* MnP-type NiSi, (001) in-plane biaxial strain of +1%: DFT-r2SCAN V/N 12 Å^3/atom; vs expt.: unstrained NiSi (Pnma): volume 12.09 Å³/atom (diffraction)
* TiVO4 [Pmc21], +2% biaxial strain in the (001) plane: MACE-MPA-0 (machine-learned potential) V/N 17 Å^3/atom
* rhombohedral AuNi<sub>3</sub> [R-3m], [1-100]–[11-20] shear strain: +2.25%: DFT-r2SCAN calculated energy gap 0.0 eV
* trigonal ordered Cd<sub>0.5</sub>Zn<sub>0.5</sub>S [P3m1]: SCAN V/N 22 Å^3/atom
* tetragonal RuMnTi<sub>2</sub> [P4/mmm]: DFT (LDA) calculated energy gap 0.0 eV
* Au [Fm-3m]: optB88-vdW bulk modulus B 144 GPa; vs expt.: bulk modulus 167 GPa (fcc, 298 K)
* rhombohedral ordered Al<sub>0.5</sub>InGa<sub>0.5</sub>O<sub>3</sub> [R3]: vdW-DF-cx (remark: doubtful: it includes the strain energy of another functional's geometry) enthalpy of formation -2.1 eV/atom
* CO2 [C2/c]: SevenNet-0 (machine-learned potential) V/N 8 Å^3/atom; vs expt.: CO2 (Pa-3): volume 14.82 Å³/atom (150 K, diffraction)
* CuPt-ordered GaP<sub>0.5</sub>As<sub>0.5</sub>: PET-OMat-S (machine-learned potential) (remark: without LO-TO splitting) highest phonon wavenumber at q = 0 (without LO–TO splitting) 338 cm-1
* orthorhombic ordered Ga<sub>1.5</sub>Al<sub>0.5</sub>NAs [Cmm2], (001) in-plane biaxial strain of +1%: MACE-MPA-0 (machine-learned potential) (remark: doubtful: it relaxed to a cell whose proportions differ from the given one's by over 8%) total energy per atom referenced to zero strain 0.842 meV per atom, average in-plane stress (tensile positive) 0.803 GPa
* orthorhombic Nb<sub>2</sub>MgO<sub>5</sub> [Cmcm]: SevenNet-l3i5 (machine-learned potential) enthalpy of formation -2.4 eV/atom
* tetragonal Cu<sub>2</sub>AsF [P-4m2]: SevenNet-0 (machine-learned potential) (remark: doubtful: it relaxed to a cell whose proportions differ from the given one's by over 8%) enthalpy of formation -0.5 eV/atom
* rhombohedral FeBiO<sub>3</sub> [R3c], (0001) biaxial strain, ε<sub>∥</sub> = +2.4%, ε<sub>⊥</sub> = 0: DFT-PBEsol mean nearest-neighbor separation 2.022 angstrom, minimum distance from O to its nearest neighbors 1.955 angstrom, longest O bond length in the first coordination shell 2.516 angstrom
* tetragonal FeRuSi<sub>4</sub> [P4/mmm]: DFT-PBE V/N 14 Å^3/atom
* WTe<sub>2</sub>, free-standing 2D crystal: DFT (LDA) average two-dimensional elastic modulus E<sub>2D</sub> 100.9 N/m
* monoclinic ordered Mg<sub>0.4</sub>Zn<sub>0.6</sub>O [C2/m], [010]–[100] shear strain: +4.5%: PET-OMAD-S (machine-learned potential) total energy per atom referenced to zero strain 6.796 meV per atom, τ 5.012 GPa
* monoclinic Ni<sub>3</sub>CoTa<sub>4</sub>Si<sub>4</sub> [Pm]: MS2 V/N 13 Å^3/atom
* trigonal VZr<sub>2</sub>CN<sub>2</sub> [P3m1]: r2SCAN+rVV10 calculated energy gap 0.0 eV
* orthorhombic ordered AgGaSe<sub>0.5</sub>Te<sub>1.5</sub> [Fmm2]: DFT-PBEsol density 7.058 g/cm³, mean nearest-neighbor separation 2.656 angstrom, a-axis lattice constant 6.431 angstrom, unit-cell parameter b 11.46 angstrom, c lattice constant 10.43 angstrom, mean distance between the silver site and the 10 closest atoms 3.250 angstrom
* Fe4Co3Ni [Cmmm]: DFT-PBE density 8.215 g/cm³, mean nearest-neighbor separation 2.465 angstrom, a-axis lattice constant 5.679 angstrom, unit-cell parameter b 11.30 angstrom, c lattice constant 2.890 angstrom, mean distance between the nickel site and the 14 closest atoms 2.637 angstrom
* monoclinic Rb<sub>2</sub>GeS<sub>3</sub> [C2/m]: DFT-PBE a-axis lattice constant 13.77 angstrom, unit-cell parameter b 7.002 angstrom, c lattice constant 9.881 angstrom, density 2.914 g/cm³, mean nearest-neighbor separation 2.607 angstrom, β (conventional cell) 125.6 °
* TaW3S8 [P-6m2]: GFN1-xTB (tight binding) lowest zone-center optical phonon frequency (negative if imaginary) 11.02 cm-1
* CdSnMgO3 [Pmm2], at 12 GPa: DFT (LDA) V/N 12 Å^3/atom
* monoclinic MnSbSe<sub>2</sub>I [C2/m], FM state: DFT-PBEsol largest on-site spin moment 4.248 Bohr magnetons
* hexagonal Ir<sub>2</sub>SrPbO<sub>6</sub> [P-6m2]: DFT-r2SCAN enthalpy of formation -1.3 eV/atom
* PbZrS3 [Pnma]: PET-OMat-S (machine-learned potential) V/N 25 Å^3/atom; vs expt.: volume 23.63 Å³/atom (diffraction)
* trigonal ordered ZnSe<sub>0.5</sub>Te<sub>0.5</sub> [P3m1]: DFT-PBE density 5.310 g/cm³, mean nearest-neighbor separation 2.532 angstrom, a-axis lattice constant 4.201 angstrom, c lattice constant 6.900 angstrom, minimum nearest-neighbour distance for Zn 2.482 angstrom
* rhombohedral Hf<sub>3</sub>Ge<sub>3</sub>N<sub>8</sub> [R3]: DFT-PBEsol density 8.349 g/cm³, mean nearest-neighbor separation 1.891 angstrom, a-axis lattice constant 9.358 angstrom, c lattice constant 6.809 angstrom, mean distance between the hafnium site and the 4 closest atoms 2.093 angstrom
* tetragonal MoTiLi<sub>2</sub>O<sub>6</sub> [P4/mmm], 10 GPa: vdW-DF V/N 11 Å^3/atom
* orthorhombic AlB<sub>6</sub>N<sub>7</sub> [Fmm2]: vdW-DF calculated lowest direct bandgap 3.798 eV
* rhombohedral ordered In<sub>0.5</sub>Al<sub>0.5</sub>Sb [R3m]: DFT-PBE a-axis lattice constant 4.545 angstrom, c lattice constant 22.28 angstrom, density 4.815 g/cm³, mean nearest-neighbor separation 2.740 angstrom, minimum distance from In to its nearest neighbors 2.823 angstrom, longest In bond length in the first coordination shell 2.867 angstrom
* Ti2Ta2Co5Ni [P4mm], +2% uniaxial strain along [001], other dimensions held: PET-OMat-S (machine-learned potential) total energy per atom referenced to zero strain 4.407 meV per atom, stress along the uniaxial loading direction (positive for tension) 5.221 GPa